Compound	Symmetry	expt.	Theory	Result
MgReN3	C2/c	-	r2SCAN	theoretical band gap 1.85 eV
CO3Sr	No. 190	CO3Sr (Pnma): highest zone-centre phonon = 1546 cm⁻¹ (298 K, Raman spectroscopy)	a learned potential, harmonic, on a structure that the potential relaxed and DFT didn't	lowest optical phonon at Γ (negative if imaginary) by a learned potential 34 cm⁻¹; highest phonon at Γ without the LO shift by a learned potential 1451 cm⁻¹; lowest phonon among the waves that double the cell (negative if imaginary) by a learned potential -61 cm⁻¹; most imaginary phonon (negative, or 0 if there is none) by a learned potential -67 cm⁻¹; top of the phonon spectrum by a learned potential 1573 cm⁻¹
GeNiO6W	No. 60	-	r²SCAN+U	formation energy -1.84 eV/atom
orthorhombic CaGe2O5	-	-	DD-r²SCANH with spin-orbit coupling	excess of the least direct gap over the band gap by DD-r2SCANH 0.01 eV